Simulation summary

* SrO₂ (strontium peroxide) (Cmcm), -3% strain along the [100] axis, no transverse cell relaxation: HSE06+BSE Eb^exc of the direct-exciton ground state 2.515 eV
* layered hexagonal MoMgN₂: PBEsol+U V/N 9.6 Å³ per atom; vs measured: volume 9.68 Å³/atom (298 K, diffraction)
* Cu3SbSe4 (P-43m), on the lattice of Cu3AsSe4: LDA calculated bandgap 0.00 eV; vs measured: Cu3SbSe4 (I-42m): band gap 0.29 eV (roughly, a direct gap, at room temperature, by diffuse reflectance, on a polycrystal)
* Li2CaMgBr4Cl2 (P1), +2% uniaxial strain along [010]: r²SCAN V/N 25.0 Å³ per atom
* Ga₂Al₂As₃Bi (R3m): PBEsol (remark: doubtful) lattice thermal conductivity in the c direction at room temperature 3.967 W m-1 K-1
* Rb₂SeCl₄I₂ (I4/m): HSE06 calculated bandgap 2.20 eV
* Zr₂La₂O₅Te₂ (I4/mmm), under an applied pressure of 6 GPa: r²SCANh+SOC calculated lowest direct band-gap energy E_dir 1.329 eV
* Pt4AgTiCu4 (Pmmm): HSE06 density of electronic states g(E) within roughly 0.2 eV on either side of the Fermi level 0.307 states/eV per atom
* NiYP₂ (I4̄m2): PBEsol directionally averaged resistivity–mean free path product 15.66 10⁻¹⁶ Ω m², resistivity–mean free path product in the basal plane 16.23 10⁻¹⁶ Ω m², ρ × λ parallel to the c axis 14.64 10⁻¹⁶ Ω m², Poisson's ratio νH in the Hill approximation 0.235, polycrystalline longitudinal elastic wave velocity vl 6.794 km s⁻¹, shear sound speed (polycrystalline) 3.999 km s⁻¹
* ZnLuAg (P6̄2m): PBEsol shear modulus (VRH average) 38.55 GPa, Hill-averaged Young's modulus 101.2 GPa, elastic stiffness constant C11 136.0 GPa, elastic stiffness constant C12 57.28 GPa, elastic stiffness constant C13 78.29 GPa, elastic stiffness constant C33 112.4 GPa
* Ag₃Mg (P6₃/mmc), lattice fixed to that of PdAg₃: r²SCAN calculated bandgap 0.00 eV
* PtRuCaSi₂ (I4̄m2): PBEsol+DMFT maximum PM-phase persistent d-shell moment 0.052 μB, largest instantaneous d-electron local moment 1.390 μB, ratio of the quasiparticle effective mass to the band mass 1.046
* Ba2SrCaSe4 (P2/m): AM05 ΔEf -2.01 eV per atom
* Zn₄AgAu₂ (R3̄m): PET-MAD-S 1.6 (machine-learned potential) shear modulus (VRH average) 19.25 GPa, Hill-averaged Young's modulus 53.84 GPa, elastic stiffness constant C11 129.9 GPa, elastic stiffness constant C12 86.37 GPa, elastic stiffness constant C13 65.49 GPa, elastic stiffness constant C33 110.2 GPa
* PdCuP (F4̄3m): HSE06 calculated bandgap 0.00 eV
* AlCuNi₂ (I4/mmm), biaxial ε∥ = +0.5%, (001) plane: PBEsol lowest optical phonon frequency at Γ (imaginary shown as negative) 196.3 cm^-1
* TaAs₂ (tantalum diarsenide) (C2/m): PBEsol bulk modulus 147 GPa
* Hg₂Be₃Se₃Te₂ (Cm): PBEsol ρ 6.652 g/cm3, average nearest-neighbor distance ⟨dNN⟩ 2.349 Å, a-axis lattice constant 21.19 Å, lattice parameter b 3.976 Å, lattice constant c 5.636 Å, β angle of the conventional unit cell 104.6 °
* antifluorite magnesium silicide: PBEsol (remark: without LO-TO splitting) maximum zone-center phonon frequency (no LO-TO splitting) 282 cm^-1; vs measured: highest zone-centre phonon 267 cm⁻¹ (at 300 K)
* PdPt₆Mg (Fm3̄m): PET-OMAD-S (machine-learned potential) lowest optical phonon frequency at Γ (imaginary shown as negative) 93.32 cm^-1
* BaMgAl3 (I-4m2): PBEsol+D3(BJ) V/N 23.6 Å³ per atom
* InTi₃ (Fmmm): HISS calculated bandgap 0.00 eV
* TiSc₂Se₄ (Cmmm): PBEsol+SOC net spin moment 0.11 μB/atom
* AgPd₅Si (P4/mmm): HSE06 ΔEf -0.48 eV per atom
* Cd₃Nb (Pm3̄m), lattice fixed to that of NbIr₃: r²SCAN EPC constant λ 0.099, electron mean free path at room temperature 30.07 nm
* ordered ScOBr₀.₅I₀.₅ (P4mm): LDA ΔEf -3.04 eV per atom
* Ti₆O (P3̄1m), biaxial ε∥ = +1%, (112̄0) plane: PBEsol density of electronic states g(E) within roughly 0.2 eV on either side of the Fermi level 0.782 states/eV per atom, strain energy per atom 2.284 meV per atom, average in-plane normal stress (+ tensile, − compressive) 2.312 GPa
* V4GaSi (P4/mmm): SCAN (remark: doubtful: it includes the strain energy of another functional's geometry) ΔEf -0.36 eV per atom
* ZnCoZrSc (P4mm): PET-OMat-S (machine-learned potential) bulk modulus 97 GPa
* CaBaPF (P4/nmm): r²SCAN ΔEf -2.34 eV per atom
* Mn8FeCoGa2 (P-1): r²SCAN (remark: doubtful: it includes the strain energy of another functional's geometry) ΔEf 0.28 eV per atom
* MoRu2Cu (I4/mmm): optB86b-vdW ΔEf 0.15 eV per atom